{"formula": "tetragonal Hf₂ZnAl", "sg": "P4/mmm, tetragonal", "xc": "DFT-HSE06", "calculated bandgap [eV]": 0.00}
{"formula": "orthorhombic AgGaSnSe₄", "sg": "Imma, orthorhombic", "xc": "DFT-r2SCAN", "calculated bandgap [eV]": 0.20, "experimental value": "AgGaSnSe4 (tetragonal): band gap 1.7 eV"}
{"formula": "trigonal Ga₄AlBAs₆", "sg": "P3m1, trigonal", "case": "-2% biaxial strain in the (11-20) plane", "xc": "DFT-HSE06", "calculated bandgap [eV]": 0.65}
{"formula": "K2GeBr6", "sg": "I4/m", "xc": "DFT-HSE06", "calculated bandgap [eV]": 2.22}
{"formula": "Hf3Si2O10", "sg": "R-3m", "xc": "DFT-r2SCAN", "calculated bandgap [eV]": 2.59}
{"formula": "orthorhombic In₂Al₃As₃Sb₂", "sg": "Imm2, orthorhombic", "case": "+1.5% biaxial strain in the (001) plane, other dimensions held", "xc": "r²SCAN+D3(BJ)", "calculated bandgap [eV]": 0.69}
{"formula": "monoclinic C₁₀H₁₈", "sg": "P2₁/c, monoclinic", "case": "at 1.5 GPa", "xc": "DD-r²SCANH", "calculated bandgap [eV]": 9.58}
{"formula": "tetragonal Au₅Zn₃", "sg": "P4/mmm, tetragonal", "xc": "r²SCAN+D3(BJ)+SOC", "calculated bandgap [eV]": 0.00}
{"formula": "tetragonal Li₄OBr₂", "sg": "I4/mmm, tetragonal", "xc": "DFT-HSE06", "calculated bandgap [eV]": 6.06}
{"formula": "CsRb3Cd4O2S4", "sg": "P1", "xc": "evGW@r²SCAN", "calculated bandgap [eV]": 3.23}
{"formula": "trigonal RbMgBiCl₆", "sg": "P312, trigonal", "case": "at 4.5 GPa", "xc": "DFT-HSE06", "calculated bandgap [eV]": 4.91}
{"formula": "monoclinic tetrabromosilane", "sg": "C2/c, monoclinic", "case": "at 8 GPa", "xc": "HSE06+D3", "calculated bandgap [eV]": 5.15}
{"formula": "monoclinic Ga₅NPAs₃", "sg": "Cm, monoclinic", "case": "at 6 GPa", "xc": "DFT-HSE06", "calculated bandgap [eV]": 0.92}
{"formula": "orthorhombic Ba₂Lu₂S₅", "sg": "Ima2, orthorhombic", "xc": "DFT-HSE06", "calculated bandgap [eV]": 2.89}
{"formula": "orthorhombic Au₂Ga₂Se₃S", "sg": "Fmm2, orthorhombic", "xc": "DFT-PBEsol", "calculated bandgap [eV]": 0.57}
{"formula": "tetragonal Ta₈Nb₂MoW", "sg": "I4/mmm, tetragonal", "xc": "DFT-PBEsol", "calculated bandgap [eV]": 0.00}
{"formula": "monoclinic SnTaPt₂Se₈", "sg": "P2/m, monoclinic", "xc": "r²SCAN+rVV10", "calculated bandgap [eV]": 0.00}
{"formula": "orthorhombic CoCrSb", "sg": "Pnma, orthorhombic", "xc": "DFT-HSE06", "remark": "doubtful: it relaxed to a cell whose proportions differ from the given one's by over 8%", "calculated bandgap [eV]": 0.00}
{"formula": "monoclinic C₈H₆N₂S₆", "sg": "P2₁/c, monoclinic", "case": "at 1 GPa", "xc": "DFT (LDA)", "calculated bandgap [eV]": 0.46}
{"formula": "orthorhombic AgCuAu₂Sn₂", "sg": "Immm, orthorhombic", "case": "+2% uniaxial strain along [100]", "xc": "AM05", "calculated bandgap [eV]": 0.00}
{"formula": "trigonal Cd₃Zn₅S₄Se₄", "sg": "P3m1, trigonal", "case": "at 2 GPa", "xc": "DFT (LDA)", "calculated bandgap [eV]": 0.74}
{"formula": "rhombohedral KCu₃S₂", "sg": "R3̄m, rhombohedral", "xc": "DFT (LDA)", "calculated bandgap [eV]": 0.00, "experimental value": "KCu3S2 (C2/m): band gap 1.46 eV (powder, UV-vis absorption)"}
{"formula": "Ba3Ge4", "sg": "Immm", "case": "at 1.5 GPa", "xc": "DFT-PBEsol", "calculated bandgap [eV]": 0.00}
{"formula": "monoclinic Mo₂Ru₇Co₃", "sg": "Pm, monoclinic", "case": "+2.25% shear strain between [100] and [010]", "xc": "DFT-r2SCAN", "calculated bandgap [eV]": 0.00}